Simulation summary

Crystal & Space group & Case & Functional & Remark & Calculated bandgap [eV] & expt. \\
\hline
orthorhombic Y₃TaO₇ & Cmcm, #63 & - & r2SCAN0 & - & 6.13 & - \\
AgHgAsS3 & Cc & - & DFT (PBEsol) & - & 1.10 & optical gap 1.9 eV (at an unstated temperature) \\
body-centered tetragonal Sn & I4/mmm, #139 & uniaxial strain ε = -1.2% along [100] & DFT (r2SCAN) & - & 0.00 & unstrained Sn (α, Fd-3m): band gap 0.0 eV (300 K) \\
trigonal ordered In₀.₅Al₀.₅Sb & P3m1, #156 & - & PBE0@PBE & - & 1.42 & - \\
SnPb3SSe2Te & Fmmm & - & hybrid DFT (HSE06) & doubtful: the step to a band edge, which was taken from another method's bands, may not hold here & 0.00 & - \\
tetragonal CsBrF & I4/mmm, #139 & -1.5% biaxial strain parallel to (001) & HSE06@PBE & - & 3.77 & - \\
monoclinic ZrGeSiO₆ & P2, #3 & - & HSE06@PBE & - & 6.25 & - \\
monoclinic Fe₃P₂O₁₀ & C2/m, #12 & uniaxial strain ε = -1% along [100] & BLYP & - & 0.00 & - \\
tetragonal TiO₂ & P4₂/nmc, #137 & using the HfO₂ cell parameters & GW (G0W0@LDA) & - & 2.96 & unstrained TiO2 (anatase, I41/amd): band gap 3.2 eV (bulk) \\
monoclinic ordered CsCl₀.₅Br₀.₅ & C2/m, #12 & -0.8% biaxial strain parallel to (001) & HSE06@PBE & - & 5.55 & - \\
cubic CsGeI₃ & - & - & hybrid DFT (HSE06) & - & 0.57 & CsGeI3 (phase not stated): band gap 1.6 eV (approximate value) \\
orthorhombic Ba₃ZrTi₂O₉ & Pmm2, #25 & uniaxial [010] strain of -2.4%, laterally clamped & DFT (PBEsol) & - & 2.21 & - \\
trigonal Au₂CuInSn & P3m1, #156 & - & DFT (r2SCAN) & - & 0.00 & - \\
alpha-quartz GeO₂ & P3₂21, #154 & uniaxial strain ε = +1.5% along [11̄00] & HSE06@PBE & - & 5.27 & unstrained GeO2 (hexagonal, quartz type, P3121): band gap 6.6 eV \\
Y2O3 & P-3m1 & on the lattice of Gd2O3 & hybrid DFT (HSE06) & - & 5.57 & unstrained Y2O3 (Ia-3): band gap 5.6 eV (approximate) \\
trigonal TiSSe & P3̄m1, #164 & uniaxial strain ε = +1% along [11̄00] & PBE+D3(BJ) & - & 0.00 & - \\